Compound & Space group & System & Theory & Remark & Result & experimental value \\
\hline
stishovite (SiO$_2$) & - & under +1.2% shear between [100] and [001] & GLLB-SC & - & calculated band gap 8.97 eV & unstrained SiO2 (P42/mnm): optical gap 8.75 eV (single crystal, 290 K, optical absorption threshold) \\
AlScZnO$_4$ & Imma & - & MACE-MPA-0+D3(BJ) (machine-learned potential) & - & formation energy -2.92 eV per atom & - \\
Li2TaNbO6 & P4/m & at 5 GPa & DFT (PBEsol) & - & mean electron effective mass 0.45 electron masses & - \\
Nb$_2$TaK$_3$O$_9$ & Amm2 & biaxially strained by +4.5% in the (100) plane, cell otherwise fixed & MACE-MPA-0 (machine-learned potential) & - & energy relative to the unstrained cell 25.15 meV/atom; mean in-plane stress, positive in tension 5.385 GPa & - \\
AuSbS$_2$ & P3m1 & 0.5 GPa & DFT (PBE) & doubtful: so small a gap may close between the k-points & calculated band gap 0.09 eV & - \\
NiAs-type CrTe & P6$_3$/mmc & - & DFT (PBE) & not the ground state & lattice constant a 4.147 Å; lattice constant c 6.002 Å; density 6.673 g/cm³; mean distance to the nearest neighbour 2.825 Å; shortest distance from Cr to its first shell of neighbours 2.825 Å; longest distance from Cr to its first shell of neighbours 3.001 Å & a = 3.989, c = 6.223 Å (NiAs type) \\
WSe3 & P6/mmm & - & rev-vdW-DF2 & - & density of states within about 0.4 eV of the Fermi level 0.731 states/eV per atom & - \\
Ni$_2$GeSi & P2$_1$/m & lattice fixed to that of Pt$_2$GeSi & DFT (PBEsol) & - & density of states within about 0.2 eV of the Fermi level 0.403 states/eV per atom & - \\
Ni2CoPtAl4 & P4/mmm & on the lattice of Ru2CoPtAl4 & r2SCAN meta-GGA & - & net magnetic moment 0.09 μB per atom & - \\
InBPSb & P3m1 & - & LAK & - & density of states within about 0.4 eV of the Fermi level 0.306 states/eV per atom & - \\
Cu2HgSnSe4 & I-4 & - & PBEsol+D3(BJ) & - & elastic constant C44 24.14 GPa; Poisson's ratio (Hill average) 0.380; longitudinal speed of sound in a polycrystal 3.632 km/s; transverse speed of sound in a polycrystal 1.599 km/s; elastic Debye temperature 185.7 K & - \\
NbTaAsP & P3m1 & - & DFT (PBE) & - & calculated band gap 0.00 eV & - \\